Computed values

Q: What does PBEsol give for wurtzite CdS (P6_3mc)?
A: The calculated band gap is 1.09 eV.
In the lab, it shows a band gap of 2.45 eV (wurtzite).

Q: What does PBEsol+U give for CoGeO3 (C2/c) (no spin)?
A: The calculated band gap is 0.00 eV.

Task: estimate the HSE06@PBE result for Zr2CaBaO6 (P4/mmm).
Answer: calculated band gap 5.08 eV

Q: What does revPBE give for β-NaS (uniaxial [0001] strain of -0.5%)?
A: The calculated band gap is 1.35 eV.

Q: What does LDA give for In2Ga3N5 (R3m) (-3.6% biaxial strain in the (0001) plane) (remark: doubtful: so small a gap may close between the k-points)?
A: The calculated band gap is 0.06 eV.
As measured, In2Ga3N5 (alloy, P63mc) has a band gap of 2.05 eV (film, optical transmission).

Q: What does HSE03 give for AlGaIn2O6 (R3)?
A: The calculated band gap is 3.52 eV.

Task: estimate the SCAN result for Nb3Hf3C4 (P3m1).
Answer: calculated band gap 0.00 eV

Q: What does PBE give for ScGaAl6N8 (C2/m)?
A: The calculated band gap is 2.66 eV.

Task: estimate the PBE result for ReSeTe (P-6m2) (at the lattice parameters of WSeTe).
Answer: calculated band gap 0.00 eV

Task: estimate the HSE06@PBE result for 2H-WSe2 (under biaxial strain of +0.5% in the (0001) plane).
Answer: calculated band gap 1.26 eV
Experiment gives unstrained WSe2 (P63/mmc) a band gap of 1.22 eV (indirect).

Q: What does PBEsol0 give for InZnScO4 (R3m) (under biaxial strain of +1.5% in the (0001) plane)?
A: The calculated band gap is 3.98 eV.

Q: What does PBEsol give for Pb2GeSiO8 (P3m1)?
A: The calculated band gap is 0.00 eV.